DFT results

polar orthorhombic (Pca21) Hf0.5Zr0.5O2 with Sr on 6.25% of the cation sites and compensating vacancies on 3.12% of the O sites ((001) film at +2% biaxial strain, one quasi-random Hf15Zr15Sr2O62 cell) was studied in r2SCAN+rVV10 (remark: not checked against measurements), where its unit-cell parameter a equals 5.380 Å, its lattice constant b equals 5.146 Å and its cell parameter c equals 5.053 Å. Within r²SCAN, zirconium(IV) oxide (ZrO2) (#14) (baddeleyite form, cell edges a, b, c in order of increasing length, 99° between a and c) is found to have an a-axis lattice constant of 5.154 Å, a lattice parameter b of 5.225 Å, a cell parameter along the c axis of 5.331 Å and a lattice angle β of 99.40 °. As measured, ZrO2 (P21/c) has a = 5.148, b = 5.203, c = 5.316 Å (on the paper's own axes). wurtzite AlN with Be on 4.17% of the cation sites and Ti on 4.17% of the cation sites (stress-free, one quasi-random Al44Be2Ti2N48 cell) was studied in HSE (remark: not checked against measurements), where its unit-cell parameter a equals 3.105 Å and its cell parameter c equals 4.950 Å. polar orthorhombic (Pca21) HfO2 with La on 9.38% of the cation sites and V on 9.38% of the cation sites (stress-free, one quasi-random Hf26La3V3O64 cell) was studied in GGA-PBEsol (remark: not checked against measurements; the polar phase is strongly distorted), where its unit-cell parameter a equals 5.361 Å, its lattice constant b equals 5.044 Å and its cell parameter c equals 5.095 Å.